DFT results

AlGa3N4 (Imm2, #44) by DFT-LDA → calculated minimum direct band gap 1.839 eV [expt.: AlGa3N4 (alloy, P63mc): band gap = 3.95 eV (film, 106 nm, 300 K, spectroscopic ellipsometry)]
strontium titanium trioxide (R3m, #160), cell parameters taken from BaTiO3 by GW (G0W0@PBE) → calculated minimum direct band gap 4.591 eV [expt.: unstrained SrTiO3 (cubic perovskite, Pm-3m): smallest direct gap = 3.77 eV (single crystal, 300 K, spectroscopic ellipsometry)]
sodium lanthanum titanate (Fm-3m, #225), cell parameters taken from NaLaHf2O6 by PW91 → calculated minimum direct band gap 1.532 eV
Pb3S2Se (I4/mmm, #139), (001) in-plane biaxial strain of -0.5% by HSE06@PBE → calculated minimum direct band gap 0.481 eV
LiNbO3-type zinc tin trioxide by HSE06@PBE → calculated minimum direct band gap 3.068 eV [expt.: band gap = 3.4 eV]
hafnium germanate (R-3m, #166), cell parameters taken from HfTiO4 by WC → calculated minimum direct band gap 1.680 eV
CaPbHf2O6 (Pmm2, #25) by PBE+U → calculated minimum direct band gap 3.285 eV
MgZn7O8 (P3m1, #156) by DFT (PBEsol) → calculated minimum direct band gap 0.875 eV